First-principles data

When TaNbAsP (Imm2) (-1% biaxial strain in the (001) plane) is calculated with PET-MAD-S 1.6 (machine-learned potential), the volume is 16.5 Å³/atom. When KTaO3 (Pm-3m) is calculated with GGA-PBEsol, the shear modulus (Hill average) is 128.9 GPa, the Young's modulus (Hill average) is 319.4 GPa, the elastic constant C11 is 455.6 GPa, the elastic constant C12 is 78.07 GPa and the elastic constant C44 is 99.46 GPa. As measured, it has a shear modulus of 124 GPa, a Young's modulus of 316 GPa, a C11 of 431 GPa (cubic, single crystal, 298 K), a C12 of 102.7 GPa (cubic perovskite, single crystal, Brillouin scattering) and a C44 of 99 GPa (cubic perovskite, single crystal, Brillouin scattering). We ran GGA-PBE on WTi3O8 (C2/m) (+0.75% biaxial strain in the (010) plane) and found that its lattice constant a is 9.511 Å, its lattice constant b is 5.892 Å, its lattice constant c is 4.743 Å, its density is 5.691 g/cm³, its mean distance to the nearest neighbour is 1.976 Å and its shortest distance from Ti to its first shell of neighbours is 1.965 Å. We ran GGA-PBEsol on Cs2S3 (dicesium trisulfide) (Cmc21, #36) (at the lattice parameters of Cs2Se3) and found that its mean distance to the nearest neighbour is 2.619 Å and its mean distance from the S site to its first shell of neighbours is 2.085 Å. We ran GGA-PBEsol on Nb4InC3 (P63/mmc, #194) (uniaxially strained by +0.8% along [0001]) and found that its lattice constant a is 3.134 Å, its lattice constant c is 24.94 Å, its density is 8.176 g/cm³, its mean distance to the nearest neighbour is 2.293 Å, its shortest distance from C to its first shell of neighbours is 2.150 Å and its longest distance from C to its first shell of neighbours is 2.246 Å. When L10 PtPd (+1.5% biaxial strain parallel to (001), zero out-of-plane strain) is calculated with GGA-PBE (remark: without LO-TO splitting), the highest zone-center phonon frequency is 186 cm-1. We ran DFT-LDA on Mn3CuZn4 (Im-3m, #229) (-3% isotropic strain within the (111) plane) and found that its net magnetic moment is 0.00 μB/atom. When RuPt (P4/mmm, #123) (-1.6% isotropic strain within the (001) plane) is calculated with WC, the density of states within about 0.2 eV of the Fermi level is 1.349 states/eV per atom, the mean Fermi velocity is 4.823 10⁵ m/s and the mean in-plane stress, positive in tension is -7.700 GPa. When InPS3 (C2/m) (on the lattice of AgPS3) is calculated with HSE, the calculated band gap is 1.93 eV. When cubic perovskite yttrium orthoaluminate (Pm-3m, #221) is calculated with PBEsol+D3(BJ)-ATM, the mean electron effective mass is 0.44 m_e. We ran GGA-PBE on CoNi3V8 (Pm-3m, #221) and found that its density of states within about 0.4 eV of the Fermi level is 1.730 states/eV per atom, its spin polarisation near the Fermi level is 4.01 % and its largest spin moment on one atom is 0.386 μB. We ran GLLB-SC on cubic barium tin oxide (Pm-3m, #221) (-1.5% strain along the [001] axis, no transverse cell relaxation) (remark: doubtful) and found that its hole mass (harmonic mean over directions) is 1.269 m_e.